First-principles data

chalcopyrite ZnGeAs2 (space group I-42d), temperature: 300 by Boltzmann equation in r²SCAN → mean κ_lat at T = 300 K obtained by solving the phonon Boltzmann equation with r2SCAN force constants 19.57 W/mK, lattice contribution to the thermal conductivity along the least conducting axis at 300 K, calculated by solving the BTE with the r²SCAN functional 19.31 W/mK, anisotropy factor κ_lat(max)/κ_lat(min) at T = 300 K from the BTE with the r2SCAN meta-GGA 1.04, average phonon linewidth-to-frequency ratio at 300 K from the Boltzmann transport equation with r2SCAN 0.69 %, relative coherence contribution to the lattice thermal conductivity at 300 K (BTE, r2SCAN) 1.22 %; vs lab value: thermal conductivity = 11 W/(m K) (300 K)
pseudobrookite-type Sc2TiO5, temperature: 300, grain: 20 by Boltzmann equation in r²SCAN → mean κ_lat at T = 300 K obtained by solving the phonon Boltzmann equation with r2SCAN force constants 9.29 W/mK, lattice contribution to the thermal conductivity along the least conducting axis at 300 K, calculated by solving the BTE with the r²SCAN functional 8.32 W/mK, anisotropy factor κ_lat(max)/κ_lat(min) at T = 300 K from the BTE with the r2SCAN meta-GGA 1.18, average phonon linewidth-to-frequency ratio at 300 K from the Boltzmann transport equation with r2SCAN 2.54 %, relative coherence contribution to the lattice thermal conductivity at 300 K (BTE, r2SCAN) 7.49 %, direction-averaged κ_L (r2SCAN, 300 K, 20 nm grains) 4.09 W/mK
rhombohedral ScAlCO (space group R-3m), temperature: 300 by Boltzmann equation in r²SCAN → mean κ_lat at T = 300 K obtained by solving the phonon Boltzmann equation with r2SCAN force constants 17.14 W/mK, lattice contribution to the thermal conductivity along the least conducting axis at 300 K, calculated by solving the BTE with the r²SCAN functional 16.80 W/mK, anisotropy factor κ_lat(max)/κ_lat(min) at T = 300 K from the BTE with the r2SCAN meta-GGA 1.03, average phonon linewidth-to-frequency ratio at 300 K from the Boltzmann transport equation with r2SCAN 1.76 %, relative coherence contribution to the lattice thermal conductivity at 300 K (BTE, r2SCAN) 1.80 %
orthorhombic Mg2CdTe3 (space group Imm2), temperature: 300 by Boltzmann equation in r²SCAN+rVV10 → mean κ_lat at T = 300 K obtained by solving the phonon Boltzmann equation with r2SCAN force constants 5.39 W/mK, lattice contribution to the thermal conductivity along the least conducting axis at 300 K, calculated by solving the BTE with the r²SCAN functional 4.99 W/mK, anisotropy factor κ_lat(max)/κ_lat(min) at T = 300 K from the BTE with the r2SCAN meta-GGA 1.24, r2SCAN+vdW average phonon linewidth-to-frequency ratio at 300 K 1.2 %, relative coherence contribution to the lattice thermal conductivity at 300 K (dispersion-corrected r2SCAN) 1.00 %